{"formula": "In2O3", "sg": "C2/m", "case": "(110)-oriented surface, 12.7 Å thin film", "xc": "LAK", "ionization energy [eV]": 6.27, "lab value": "In2O3 (Ia-3): ionisation energy 8.15 eV"}
{"formula": "wurtzite GaP", "sg": "P63mc", "case": "(10-10) surface, 13.4 Å film", "xc": "HSE06@PBE", "computed band gap [eV]": 2.06, "lab value": "GaP (P63mc): band gap 2.19 eV (nanostructure, film, 10 K, photoluminescence excitation)"}
{"formula": "VMoNi4", "sg": "C2/m", "case": "(110) surface, 7.4 Å film", "xc": "r2SCAN", "work function [eV]": 4.56}
{"formula": "TaNb2CN2", "sg": "Immm", "xc": "PBEsol", "lattice constant a [Å]": 3.118, "lattice constant b [Å]": 4.398, "lattice constant c [Å]": 9.350, "density [g/cm³]": 10.54, "mean distance to the nearest neighbour [Å]": 2.179, "shortest distance between two atoms [Å]": 2.167}